With r2SCAN+rVV10, we obtain for K4Sr2SnAs4 in P63cm, No. 185 an atomic volume of 32.6 A^3/atom.
With r2SCANh, we obtain for K2CO3 in P21/c, No. 14 an atomic volume of 15.4 A^3/atom. When K2CO3 (P21/c) is measured, the volume is 15.66 Å³/atom (diffraction).